{"compound": "Sc2O3", "space_group": "P-3m1", "method": "PBE", "volume [A^3/atom]": 11.2, "experiment": "Sc2O3 (Ia-3): volume = 11.96 Å³/atom (diffraction)"}
{"compound": "WC-type NbN", "method": "r²SCAN", "volume [A^3/atom]": 10.9, "experiment": "volume = 10.44 Å³/atom (diffraction)"}
{"compound": "A15 Zr3Hg", "method": "SevenNet-0 (machine-learned potential)", "volume [A^3/atom]": 22.1, "experiment": "volume = 21.48 Å³/atom (diffraction)"}
{"compound": "B1 LiCl", "method": "WC", "volume [A^3/atom]": 16.3, "experiment": "volume = 17.00 Å³/atom (diffraction)"}
{"compound": "ZrTaGe2", "space_group": "Pmmm", "method": "PBE", "volume [A^3/atom]": 18.1}
{"compound": "HfFeNi", "space_group": "P-4m2", "system": "superlattice with 2/2 periodicity", "method": "PBE", "volume [A^3/atom]": 13.9}
{"compound": "Si6GeCSn4", "space_group": "Pmn21", "system": "superlattice with 2/2 periodicity", "method": "PBEsol", "volume [A^3/atom]": 22.5}
{"compound": "rhombohedral Sb", "method": "PBE", "volume [A^3/atom]": 31.9, "experiment": "volume = 30.20 Å³/atom (diffraction)"}
{"compound": "ordered Si0.5Ge0.5", "space_group": "Pmma", "system": "superlattice with 4/4 periodicity", "method": "GFN1-xTB (tight binding)", "volume [A^3/atom]": 23.0}
{"compound": "ordered GaAs0.5P0.5", "space_group": "P21/m", "system": "superlattice with 2/2 periodicity", "method": "PBE", "volume [A^3/atom]": 22.5}
{"compound": "AlGa2P3", "space_group": "P3m1", "method": "MACE-MPA-0 (machine-learned potential)", "volume [A^3/atom]": 20.9}
{"compound": "GaAlSiO", "space_group": "P3m1", "method": "MACE-MPA-0 (machine-learned potential)", "volume [A^3/atom]": 18.5}